Computed values

1. cubic perovskite MgTlF3, at a pressure of 4 GPa: PET-OMat-S (machine-learned potential) average volume per atom 14 Å3/atom
2. HgCrF6 [R-3]: r2SCAN+rVV10 average volume per atom 13 Å3/atom; vs expt.: volume 13.54 Å³/atom (diffraction)
3. ordered Sc0.8Al0.2N [I4/m]: HSE06 calculated minimum direct band gap 2.259 eV
4. HfPdPtAu [F222]: r2SCAN average volume per atom 17 Å3/atom
5. epsilon-Mn4N, at a pressure of 6 GPa: PBEsol density of states N(E) averaged over approximately EF ± 0.2 eV 0.926 states/eV per atom, spin polarization P close to the Fermi level 60.56 %, largest atomic spin magnetic moment 2.958 μ_B; vs expt.: Mn4N (perovskite type, Pm-3m) at ambient pressure: ordered moment 3.85 μB (for Mn, Mn(e) site, antiparallel to Mn(f))
6. ZnS [P3m1], (10-10) plane strained biaxially by +2%: r2SCAN lowest q = 0 optical phonon frequency ν_opt (minus sign if imaginary) 27.48 cm⁻¹
7. Ni2In-type SrF2: AFQMC cohesive energy of the solid 5.212 eV per atom; vs expt.: SrF2 (Fm-3m): cohesive energy 5.306 eV per atom
8. Ta2HfSi2C5 [P3m1]: r2SCAN+SOC density of states N(E) averaged over approximately EF ± 0.2 eV 0.260 states/eV per atom